Q: What does DFT (r2SCAN) give for Ag2 Hg1 S1 Se3 Si1 (Cm, #8)?
A: The V/N is 24.8 Å^3/atom.

Task: estimate the hybrid DFT (HSE06) result for Pd1 S1 (P6_3/mmc, #194).
Answer: V/N 16.0 Å^3/atom
Experiment gives Pd1 S1 (P42/m) a volume of 17.07 Å³/atom (diffraction).

Task: estimate the r2SCAN+SOC result for Ge2 Ru1 Sn3 Y3 (P-62m, #189).
Answer: V/N 22.4 Å^3/atom

Task: estimate the PET-OMAD-S (machine-learned potential) result for K1 Li1 O4 W1 (I-4, #82).
Answer: V/N 18.9 Å^3/atom

Q: What does hybrid DFT (HSE06) give for V2Ni3 (Cmcm) (remark: doubtful)?
A: The V/N is 11.6 Å^3/atom.

Task: estimate the BEEF-vdW result for Cl4 Rb2 Sn1 (C2/m, #12).
Answer: V/N 34.3 Å^3/atom

Task: estimate the DFT (LDA) result for NiO2 (Fm-3m).
Answer: V/N 8.1 Å^3/atom

Task: estimate the hybrid DFT (HSE06) result for Al3 La2 Pd4 Si1 (P-4m2, #115).
Answer: V/N 19.3 Å^3/atom

Q: What does DFT (r2SCAN) give for Ga1 Y4 Zn3 (R-3m, #166) (uniaxial [1-100] strain of +2.4%)?
A: The V/N is 23.0 Å^3/atom.

Q: What does rev-vdW-DF2 give for O3 S1 (P2_1/c, #14) (uniaxial [001] strain of -2%)?
A: The V/N is 12.9 Å^3/atom.
Experiment gives unstrained O3 S1 (P21/c) a volume of 13.78 Å³/atom (diffraction).

Q: What does MACE-MPA-0 (machine-learned potential) give for Mn1 Ni6 Zn1 (P-6m2, #187) (uniaxial [1-100] strain of -1.2%)?
A: The V/N is 11.4 Å^3/atom.

Q: What does r2SCAN+rVV10 give for I2 La2 Pb1 (R-3m, #166) (biaxial ε∥ = -0.5%, (001) plane)?
A: The V/N is 40.3 Å^3/atom.

Task: estimate the Tersoff (force field) result for hexagonal diamond Si.
Answer: V/N 20.0 Å^3/atom
In the lab, Si (Fd-3m) shows a volume of 20.02 Å³/atom (diffraction).

Task: estimate the DFT (LDA) result for Al1 Mn1 Pb1 (P4/nmm, #129) (remark: doubtful).
Answer: V/N 17.3 Å^3/atom

Q: What does hybrid DFT (HSE06) give for NaLaIn2Cl6 (R3)?
A: The V/N is 32.8 Å^3/atom.

Task: estimate the DFT-PBEsol result for ordered Sn0.1875Ge0.75Si0.0625 (P3m1, #156).
Answer: V/N 24.7 Å^3/atom

Task: estimate the DFT (r2SCAN) result for Mn1 Pt7 (I4/mmm, #139) (uniaxial [110] strain of +0.5%).
Answer: V/N 15.2 Å^3/atom

Q: What does hybrid DFT (HSE06) give for beta-MgMoO4 (C2/m)?
A: The V/N is 13.4 Å^3/atom.
Experiment gives MgMoO4 (C2/m) a volume of 13.23 Å³/atom (293 K, diffraction).

Task: estimate the DFT-PBEsol result for Al4 As4 Ga1 N1 (Imm2, #44).
Answer: V/N 20.0 Å^3/atom

Task: estimate the SevenNet-0 (machine-learned potential) result for Nb2V3Fe (R-3m) (-1.6% biaxial strain in the (0001) plane).
Answer: V/N 14.4 Å^3/atom

Q: What does SOGGA11 give for O6 Sb2 Sn1 (C2/c, #15) (biaxial ε∥ = -2.4%, (001) plane)?
A: The V/N is 12.8 Å^3/atom.

Q: What does rev-vdW-DF2 give for beta-SnSe (Cmcm) (+1% uniaxial strain along [001])?
A: The V/N is 26.9 Å^3/atom.
Measurements on unstrained SnSe (Fm-3m) find a volume of 27.27 Å³/atom (diffraction).

Task: estimate the DFT (r2SCAN) result for KLaNbTiO6 (F-43m).
Answer: V/N 12.5 Å^3/atom

Q: What does AM05 give for Ag2 Li1 Nb1 Se4 (P-42m, #111)?
A: The V/N is 29.3 Å^3/atom.